Within vdW-DF-C09, FeCoB2 (Pmc21, #26) (under biaxial strain of -1.2% in the (001) plane) is found to have a net magnetic moment of 0.27 μB per atom.
Ni (Fm-3m) was studied in DFT (PBE), where its net magnetic moment equals 0.61 μB per atom. Experimentally, Ni (Fm-3m) has a saturation moment per atom of 0.6 μB (bulk).
Within DFT-LDA, MgMn (Pm-3m, #221) (in the unit cell of LiMg) is found to have a net magnetic moment of 1.83 μB per atom.
Within DFT (PBEsol), La2FeVO6 (P4/mmm, #123) is found to have a net magnetic moment of 0.34 μB per atom.
Within r2SCAN meta-GGA, CuCoW2O8 (C2/c, #15) is found to have a net magnetic moment of 0.00 μB per atom.
Within r2SCAN meta-GGA, SrNi2Ge2O8 (P-3c1, #165) is found to have a net magnetic moment of 0.00 μB per atom.
Within r2SCAN meta-GGA, BaCrSi2O7 (Cmcm, #63) is found to have a net magnetic moment of 0.18 μB per atom.
Within DFT (PBEsol), pyrophanite (MnTiO3) (R-3) (+1% uniaxial strain along [0001]) is found to have a net magnetic moment of 0.00 μB per atom.
Within PBE+U, Gd2Co5Si8 (P-3m1) is found to have a net magnetic moment of 0.83 μB per atom.
NiSnI6 (R3, #146) was studied in r2SCAN0, where its net magnetic moment equals 0.25 μB per atom.
Within DFT (PBEsol), FeCoO2 (R-3m, #166) is found to have a net magnetic moment of 1.69 μB per atom.
tetragonal SRO (I4/mcm, #140) (+3% [110] uniaxial strain, lateral dimensions fixed) was studied in DFT (PBE), where its net magnetic moment equals 0.38 μB per atom. Measurements on SrRuO3 (Pnma) find a net moment of 0.324 μB/atom (roughly, extrapolated to 0 K, by SQUID magnetometry, on a single crystal).
MnFeCo3Ni3 (P4mm, #99) was studied in AM05, where its net magnetic moment equals 1.28 μB per atom.
Within mBJ, vanadium monoxide (VO) (R-3m, #166) (under uniaxial strain of +1% in the [0001] direction) is found to have a net magnetic moment of 0.00 μB per atom.
Fe5CoSe6 (P-3m1, #164) was studied in DFT (PBEsol), where its net magnetic moment equals 1.06 μB per atom.
CsCl-type CoSi (Pm-3m) was studied in r2SCAN meta-GGA, where its net magnetic moment equals 0.46 μB per atom.